First-principles data

Calculations on Ti2ZrHfSi4 (Pmmm, #47) with PET-OMAD-S (machine-learned potential) yield an average volume per atom of 15.7 Å³ per atom. Calculations on Ti2SrCaO6 (Pmm2, #25) (-1% biaxial strain in the (001) plane) with PET-OMat-S (machine-learned potential) yield an average volume per atom of 12.4 Å³ per atom. Calculations on PdPtFeCr (Pmm2, #25) (+3.38% shear strain between [001] and [010]) with vdW-DF-cx yield a density of electronic states g(E) within roughly 0.4 eV on either side of the Fermi level of 0.941 states/eV per atom and a highest spin magnetic moment among all atomic sites of 2.874 Bohr magnetons. Calculations on Zn2MgS3 (P3m1, #156) with PET-OMAD-S+D3(BJ) (machine-learned potential) yield an average volume per atom of 19.7 Å³ per atom. With WC, we obtain for hexagonal tungsten silicide (P6_222, #180) (remark: doubtful: it includes the strain energy of another functional's geometry) an E − E(MoSi2-type) of 67.84 meV per atom. Calculations on CoCs2SiO4 (Cmc2_1, #36) (spins alternating (001) planes) with PBEsol yield an average volume per atom of 18.0 Å³ per atom. As measured, CoCs2SiO4 (Cmc21) has a volume of 18.46 Å³/atom (diffraction). Calculations on Ga2Pt3La (P6/mmm, #191) (+2% biaxial strain in the (0001) plane) with r2SCAN yield an average volume per atom of 18.8 Å³ per atom. With PET-OMat-S (machine-learned potential), we obtain for HfNb4C5 (R-3m) a formation energy from the elements of -0.63 eV atom⁻¹. With LAK, we obtain for Nb2TaC3 (Immm, #71) (-0.75% uniaxial strain along [001]) a density of electronic states g(E) within roughly 0.2 eV on either side of the Fermi level of 0.313 states/eV per atom. With LDA, we obtain for Zn4Te3Se (P-43m, #215) (remark: without LO-TO splitting) a highest optical phonon frequency at Γ of 201 1/cm. Calculations on B1 cadmium monosulfide with WC (remark: doubtful: it includes the strain energy of another functional's geometry) yield a ΔE relative to the WZ phase of 77.19 meV per atom. With PBE, we obtain for Pd5Ba (P6/mmm, #191) a softest optical mode frequency at q = 0 (negative if unstable) of 58.56 1/cm. Calculations on Mn2SeTe (P-6m2) with PBEsol (remark: doubtful) yield a density of electronic states g(E) within roughly 0.2 eV on either side of the Fermi level of 0.242 states/eV per atom. Calculations on InPt5As (P4/mmm, #123) (+3% biaxial strain in the (100) plane, other dimensions held) with MACE-MPA-0 (machine-learned potential) yield a strain energy of 34.79 meV per atom and a half-trace of the in-plane stress tensor (compression negative) of 10.10 GPa. Calculations on 4H-SnS2 (P63mc) with r2SCAN+D3(BJ) yield an average volume per atom of 23.0 Å³ per atom. With LDA, we obtain for CoNiSi (F-43m, #216) a mean Fermi speed of 2.731 10⁵ m/s. With PET-MAD-S 1.6+D3(BJ) (machine-learned potential), we obtain for Zr3Si3N8 (R-3m, #166) (remark: without LO-TO splitting) a highest optical phonon frequency at Γ of 911 1/cm. Calculations on Na3CuO3 (P42/mnm) (-0.75% biaxial strain in the (110) plane) with LDA yield a calculated energy band gap of 1.15 eV. Calculations on PbSi2CGe2 (P3m1, #156) with PBE yield a density of electronic states g(E) within roughly 0.2 eV on either side of the Fermi level of 0.286 states/eV per atom. With SevenNet-l3i5 (machine-learned potential), we obtain for ScSi2TaO8 (I-4m2, #119) a bulk modulus B of 230 GPa. With PET-OMAD-S (machine-learned potential), we obtain for Zn3LuPAs2 (P-6m2, #187) (+0.5% uniaxial strain along [0001]) a strain energy of 0.316 meV per atom and a uniaxial stress σ (positive in tension) of 0.804 GPa. With rSCAN, we obtain for rutile TiO2 (P42/mnm) (-1% uniaxial strain along [001]) an average volume per atom of 10.4 Å³ per atom. Experiment gives unstrained TiO2 (P42/mnm) a volume of 10.41 Å³/atom (diffraction). Calculations on Bi2Na2Se3S (Imm2, #44) with LDA yield a calculated lowest direct bandgap of 0.684 eV. Calculations on Zn5CdO6 (P3m1, #156) (+1% biaxial strain in the (0001) plane) with GLLB-SC yield a calculated energy band gap of 1.46 eV.